DFT results

When LaH2 (Fm-3m) is measured, the volume is 15.09 Å³/atom (diffraction). Within SCAN, fluorite-type lanthanum dihydride (Fm-3m) is found to have a cell volume per atom of 15 Å3/atom.

Experimentally, HfGeO4 (I41/a) has a volume of 10.34 Å³/atom (diffraction). HfGeO4 (I41/a) was studied in rVV10, where its cell volume per atom equals 11 Å3/atom.

Within r2SCAN-L, CoP2 (cobalt diphosphide) (P21/c) is found to have a formation energy per atom of -0.5 eV atom⁻¹.

pyrite-type SiAs2 (Pa-3) was studied in PBEsol, where its calculated Eg equals 0.0 eV.

In experiments on LiH (Fm-3m), the electronic permittivity is 3.6 (NaCl type, infrared reflectivity oscillator fit). Within HSEsol, LiH (lithium hydride) (Fm-3m) is found to have a high-frequency dielectric constant of 4.11.

Within r2SCAN0, EuCdGeS4 (Ama2) is found to have a cell volume per atom of 24 Å3/atom.

In the lab, CoSb2O6 (P42/mnm) shows an ordered moment of 3.3 μB (for Co, give or take 0.2, extrapolated to 0 K, by neutron diffraction). Within r2SCAN+U, CoSb2O6 (P42/mnm) is found to have a spin moment of cobalt of 2.61 μB.

When NaAsS2 (P21/c) is measured, the volume is 23.13 Å³/atom (diffraction). Within optB86b-vdW, NaAsS2 (P21/c) is found to have a cell volume per atom of 23 Å3/atom.